Computed values

At the r2SCAN+rVV10 level, MgGaAl2 in P4/mmm, tetragonal shows a bulk modulus of 69 GPa.

According to r2SCAN+rVV10, ThHfZr2TeS11 in Pm, monoclinic has a calculated band gap of 0.77 eV.

According to r2SCAN meta-GGA, Ta2O3F3 in Pmmm, orthorhombic has a density of 6.29 g/cm³, a cohesive energy of 6.52 eV/atom and a states at Fermi level of 0.252 per eV per atom.

According to r2SCAN's bands fitted to HSE06's (with spin-orbit coupling), CaPb4Se5 in I4/m, tetragonal (temperature: 600, bands: hse06, carriers: electrons, doping: 19) has a band gap of the bands used, in HSE06 with spin-orbit coupling of 0.91 eV.

According to r2SCAN+U, MgMn2F6 in R3, rhombohedral has a largest atomic moment of 4.27 μB, a magnetisation of 0.00 T and a lead of parallel spins over the best other order of -16 meV per magnetic atom.

According to r2SCAN meta-GGA, the (110) surface plane of ZnGeTe2 in I-42d, tetragonal has a surface energy of 0.13 J/m².

In experiments on TaSbO4 (Pna21), the band gap is 3.7 eV (powder, diffuse reflectance). At the HSE06 hybrid DFT level, TaSbO4 in Pna21 shows a calculated band gap of 4.21 eV.

According to r2SCAN meta-GGA, the (151) surface plane of Sc2TiB5 in Cmcm, orthorhombic has a surface energy of 2.50 J/m².

At the r2SCAN meta-GGA level, V3Zn2N in P4_132, cubic shows a bulk modulus of 210 GPa.

At the r2SCAN+D4 level, Hf3TiTe2 in P4mm, tetragonal shows a density of 9.65 g/cm³, an energy above competing phases of 24 meV/atom and a states at Fermi level of 0.54 per eV per atom.

According to r2SCAN meta-GGA, the (111) surface of Nb3O7F in Cm has a surface energy of 0.73 J/m².

At the r2SCAN meta-GGA level, the (131) surface plane of Ga8Ge in Fmmm, orthorhombic shows a surface energy of 0.49 J/m².